Computed values

SrMnTeO6 (P312), neutral O vacancy, 27-atom cell, from the pure elements by DFT-PBEsol → ΔEf 3.00 eV
hafnium zirconium tantalum nitride (Hf₃Zr₄TaN₈) (P3m1) by TPSS → electronic density of states near the Fermi level (within about 0.4 eV) 0.277 states/eV per atom
TiSn2Pt2Se10, neutral Se vacancy (next to 1 Pt and 2 Sn) in a sheet, 30-atom cell, from the pure elements by DFT-r2SCAN → ΔEf 1.84 eV
C14 Co₂Ta (P6₃/mmc), Ga-for-Co substitution (GaCo) (site 2 of 2), x_Ga = 4.17% by DFT-r2SCAN → electronic density of states near the Fermi level (within about 0.4 eV) 1.152 states/eV per atom, spin polarization P close to the Fermi level -15.43 %, net μ_spin per cell 39.45 μ_B, largest atomic spin magnetic moment 1.726 μ_B
intermetallic Sr₂Cu, slab cut parallel to the (110) plane, thickness: approx. 8 Å by DFT-r2SCAN → calculated electronic band gap 0.00 eV
iron arsenide (FeAs₄) (C2/m), C-for-As substitution (CAs) (next to 3 As and 1 Fe), 1 out of 24 by DFT-r2SCAN → cell length a 10.21 Å, unit-cell edge length b 3.677 Å, length of lattice vector c 4.957 Å, average nearest-neighbor distance at the 4-coordinate dopant site 2.143 Å, relative variation of the volume per atom -3.058 %
gold aluminum sulfide (AuAlS₂) (C2/c), (001) facet, 5.8 Å thick by rev-vdW-DF2 → E_vac − E_VBM 6.18 eV
Hf₂S₃Se₃Ta (R3), 2D sheet, thickness 1 layer by r2SCAN+D3(BJ) → formation energy from the elements -1.38 eV per atom
hafnium sulfide (HfS₃) (P2₁/m), Pd-for-Hf substitution (PdHf), 1 out of 8 by HSE06+D3(BJ) (remark: doubtful) → calculated largest Eg near the Fermi energy 0.976 eV; vs experiment: undoped HfS3 (ZrSe3 type, P21/m): optical gap = 2.8 eV (optical absorption)
RuMn3S6 (R-3), neutral H interstitial, 30-atom cell by DFT-r2SCAN (remark: not the ground state) → electronic density of states near the Fermi level (within about 0.4 eV) 0.401 states/eV per atom, spin polarization P close to the Fermi level 87.44 %, net μ_spin per cell 34 μ_B, largest atomic spin magnetic moment 3.987 μ_B
AgInS2 (R3m), Sn substituting for In, 25% Sn by DFT-PBEsol → cell length a 3.815 Å, length of lattice vector c 20.66 Å, average nearest-neighbor distance at the 7-coordinate dopant site 2.756 Å, relative variation of the volume per atom 1.580 %
niobium tin gold carbide (Nb₄SnAuC₂) (C2/m) by r2SCAN+D3(BJ)+SOC (remark: doubtful: it includes the strain energy of another functional's geometry) → formation energy from the elements -0.57 eV per atom
HfS₃TeW (Cm) by r2SCAN+rVV10 (remark: doubtful: the cell and its end members may not have kept one structure) → ΔH_mix relative to WHfTe₄ (Cm) and WHfS₄ (Cm) 16.44 meV per atom
Mg4IrNiIn2 (P-6m2), Al substituting for Mg (next to 3 In, 3 Ir, 4 Mg and 1 Ni), 25% Al by DFT-HSE06 → electronic density of states near the Fermi level (within about 0.4 eV) 0.307 states/eV per atom
V15Ru (Pm-3m), neutral C interstitial, 32-atom cell by DFT-r2SCAN → electronic density of states near the Fermi level (within about 0.4 eV) 1.232 states/eV per atom
titanium tantalum niobium carbide (TiTaNb₂C₃) (R3m), (112̄0) facet, 6.2 Å thick by DFT-r2SCAN → E_surf 3.40 J m⁻²
intermetallic ScRuNiZn (F4̄3m), Nb-for-Sc substitution (NbSc), 1 out of 8 by r2SCAN+SOC (remark: doubtful: it includes the strain energy of another functional's geometry) → substitution energy -0.22 eV
cesium thallium chloride (Cs₂Tl₃Cl₅) (C2/m) by MACE-MPA-0 (machine-learned potential) (remark: without LO-TO splitting) → ω_max(Γ) 165 cm^-1
Al₄AsP₃(112̄0) surface (P3m1), 7.8 Å thick by DFT-HSE06 → ⟨dNN⟩ 2.335 Å, distance between the top and bottom atomic planes of the slab 6.497 Å, minimum distance between any two atoms 2.294 Å
ZrNbNO3 (P21), (100) surface, 5.0 Å film by HISS → E_vac − E_VBM 8.38 eV
intermetallic Co₂Pt, slab cut parallel to the (110) plane, approximately 7 Å thick, {100} in cubic notation, with iron replacing the outermost cobalt by DFT-r2SCAN → magnetization M 1.82 μB/atom
intermetallic CrRh₂(010) surface (Cmcm), 13.7 Å thick by DFT-HSE06 (remark: doubtful: it includes the strain energy of another functional's geometry) → E_surf 3.07 J m⁻²
intermetallic TiPd(110) surface (P4/mmm), 21.7 Å thick by DFT-HSE06 (remark: doubtful: it includes the strain energy of another functional's geometry) → E_surf 1.97 J m⁻²
yttrium cobalt tin germanide (YCo₄Sn₂Ge₄) (I4̄2m) by DFT-r2SCAN → electronic density of states near the Fermi level (within about 0.4 eV) 0.455 states/eV per atom
tetragonal O₃SrTi (I4/mcm), neutral interstitial O (Oᵢ), supercell of 40 atoms by vdW-DF3-opt2 → calculated largest Eg near the Fermi energy 1.974 eV, calculated gap between the highest occupied and lowest unoccupied levels 1.974 eV; vs experiment: undoped O3SrTi (perovskite, I4/mcm): band gap = 3.26 eV (single crystal, 3 K, optical absorption)
C14 V₂Zr(101̄0) surface, 13.4 Å thick by vdW-DF2 → work function φ 3.19 eV
Se₃TeZn₄ (I4̄2m), neutral interstitial Te (Teᵢ), relative to the pure elements, supercell of 32 atoms by PET-OMat-S (machine-learned potential) → ΔEf 2.63 eV
BaSrPtGe (R3m) by mBEEF (remark: doubtful: it includes the strain energy of another functional's geometry) → formation energy from the elements -0.79 eV per atom
indium aluminum nitride (In₆AlN₇) (R3m) by DFT-HSE06 → formation energy from the elements -0.08 eV per atom
zirconium iron germanide (ZrFe₆Ge₆) (P6/mmm), (101̄1) facet, 11.3 Å thick by DFT-PBEsol (remark: not the ground state) → work function φ 4.63 eV
InO₄P (I4₁/amd), Ge-for-In substitution (GeIn), 1 out of 6 by DFT-PBEsol (remark: doubtful) → net μ_spin per cell 0.111 μ_B, largest atomic spin magnetic moment 0.034 μ_B
intermetallic YMn₈Fe₄ (Immm), Zn-for-Mn substitution (ZnMn) (14-fold site), 1 out of 16 by DFT-PBEsol (remark: doubtful) → electronic density of states near the Fermi level (within about 0.4 eV) 1.231 states/eV per atom, spin polarization P close to the Fermi level 7.09 %, net μ_spin per cell 9.665 μ_B, largest atomic spin magnetic moment 2.237 μ_B